With DFT (LDA), we obtain for open-framework Si (Si24) a volume of 21 Å³ per atom. In the lab, Si (Fd-3m) shows a volume of 20.02 Å³/atom (300 K, diffraction).
With PBE+U, we obtain for rhombohedral NaTi6Mn2O13 (R-3) a largest atomic spin magnetic moment of 4.560 μB.
With PET-OMat-S (machine-learned potential), we obtain for layered LiNbO2 (at 3 GPa) a volume of 10 Å³ per atom. Experiment gives LiNbO2 (P63/mmc) at ambient pressure a volume of 9.66 Å³/atom (diffraction).
With DFT-PBE, we obtain for rhombohedral CaZn3O4 (R3m) an orientationally averaged effective hole mass (harmonic average) of 1.024 mₑ.
Calculations on monoclinic TaSbO5 (Pm) with DFT-PBE yield a lowest q = 0 optical phonon frequency ν_opt (minus sign if imaginary) of 58.48 cm-1, an average ε_∞ of 4.739 and a n_avg (long-wavelength limit, mean over directions) of 2.177.
Calculations on ZnSiN2 (R3m) (on the lattice of ZnGeN2) with PBE+D3 yield a lowest q = 0 optical phonon frequency ν_opt (minus sign if imaginary) of 171.3 cm-1.
Calculations on trigonal Cd3MgZn2O6 (P31m) with DFT-PBEsol yield a volume of 14 Å³ per atom.
Calculations on FeNi5 (P-3m1) with PET-OMat-S (machine-learned potential) yield a lowest q = 0 optical phonon frequency ν_opt (minus sign if imaginary) of 74.79 cm-1.
Calculations on La2BiAlO6 (P4/mmm) with MACE-MPA-0 (machine-learned potential) yield a volume of 14 Å³ per atom.
Calculations on trigonal WMo3S4Se4 (P3m1) (+2% biaxial strain in the (0001) plane) with r2SCAN+D3(BJ) (remark: doubtful: the gap is so narrow that the bands may be inverted) yield an electron band mass of 0.55 mₑ.
With WC, we obtain for rhombohedral Hf2SiN4 (R3m) (remark: doubtful: it includes the strain energy of another functional's geometry) a formation energy from the elements of -1.4 eV per atom.
With SevenNet-0 (machine-learned potential), we obtain for hexagonal FeCo9 (P-6m2) (+1.5% uniaxial strain along [1-100]) a volume of 11 Å³ per atom.
Calculations on hexagonal ZrSiC2 (P6_3mc) with DFT-PBEsol yield an electron band mass of 0.21 mₑ.
Calculations on tetragonal ScNbS4 (I-4) with MACE-MPA-0 (machine-learned potential) yield a compression modulus of 13 GPa.
With DFT-PBEsol, we obtain for Ca3PbF8 (Cmmm) an electron band mass of 1.20 mₑ.
With PBE+U, we obtain for rhombohedral Na2NiC2O6 (R-3) a magnetic moment of 0.0 μ_B/atom.
With DFT (LDA), we obtain for monoclinic PtCo3SiGe3 (Pm) a calculated bandgap of 0.0 eV.
Calculations on trigonal In2PI (P3m1) (+0.8% biaxial strain in the (0001) plane) with PBE+D3(BJ) yield a volume of 29 Å³ per atom.
Calculations on orthorhombic Mn2AlP2 (Cmmm) with DFT-PBEsol yield an electronic DOS in a window of about ±0.2 eV centered on the Fermi energy of 0.737 states/eV per atom, a degree of spin polarisation around E_F of -8.38 % and a largest atomic spin magnetic moment of 1.723 μB.
Calculations on InGaS2 (P63mc) with PBE+D3(BJ) yield a compression modulus of 32 GPa.
Calculations on tetragonal TaRuN (P4/nmm) with DFT-PBEsol yield an electronic DOS in a window of about ±0.2 eV centered on the Fermi energy of 0.717 states/eV per atom, a polycrystalline shear modulus in the Voigt-Reuss-Hill approximation of 165.8 GPa, an E_VRH of 424.4 GPa, an elastic stiffness coefficient c11 of 554.9 GPa, an elastic stiffness coefficient c12 of 281.6 GPa and an elastic stiffness coefficient c13 of 195.4 GPa.
With DFT-PBE, we obtain for tetragonal Fe3Co2Mn (P4/mmm) (on the lattice of Fe3Co2Pt) a mean distance to the closest neighbouring atom of 2.509 Å and an average of the 12 shortest interatomic distances from the Mn site of 2.678 Å.
With DFT-PBEsol, we obtain for BaSrHf2O6 (Imm2) (remark: without LO-TO splitting) a highest Γ-point phonon frequency of 804 cm-1.
With PET-OMat-S (machine-learned potential), we obtain for orthorhombic HgCdSeTe (Amm2) a volume of 29 Å³ per atom.
Calculations on trigonal NiAgIn3 (P3m1) with PW91 yield an electronic DOS in a window of about ±0.2 eV centered on the Fermi energy of 0.287 states/eV per atom.
Calculations on tetragonal Ba2RuSnO6 (P4/mmm) with revTPSS yield a magnetic moment of 0.2 μ_B/atom.
With WC, we obtain for cubic perovskite BaTiO3 (+3% biaxial strain in the (001) plane) an electron band mass of 0.63 mₑ. As measured, BaTiO3 (P4mm) has an electron mass of 6.5 m_e (n-type).
With SCAN, we obtain for delta′-NbN (P63/mmc) an electronic DOS in a window of about ±0.2 eV centered on the Fermi energy of 0.177 states/eV per atom and a Fermi-surface average of v_F of 4.631 10⁵ m/s.
Calculations on TaNb3P4 (P1) (Cm order) with DFT-PBEsol yield a unit-cell edge length a of 4.686 Å, a unit-cell edge length b of 4.686 Å, a c-axis length of 6.128 Å, a mass per unit volume of 7.791 g/cc and a mean distance to the closest neighbouring atom of 2.517 Å.
With DFT-PBEsol, we obtain for Ca2ZrRuO6 (I4/m) (at 1.5 GPa) a volume of 12 Å³ per atom.
Calculations on tetragonal HgBr (I4/mmm) with rev-vdW-DF2 yield a volume of 31 Å³ per atom. As measured, HgBr (I4/mmm) has a volume of 30.00 Å³/atom (diffraction).
With DFT-PBE, we obtain for tetragonal Cs6CdZnBr10 (I-42m) (+3% biaxial strain in the (001) plane) a unit-cell edge length a of 10.19 Å, a c-axis length of 15.33 Å, a mass per unit volume of 3.705 g/cc, a mean distance to the closest neighbouring atom of 3.047 Å, a d_min(Br–first shell) of 2.441 Å and a longest center-to-vertex distance in the Br coordination polyhedron of 4.618 Å.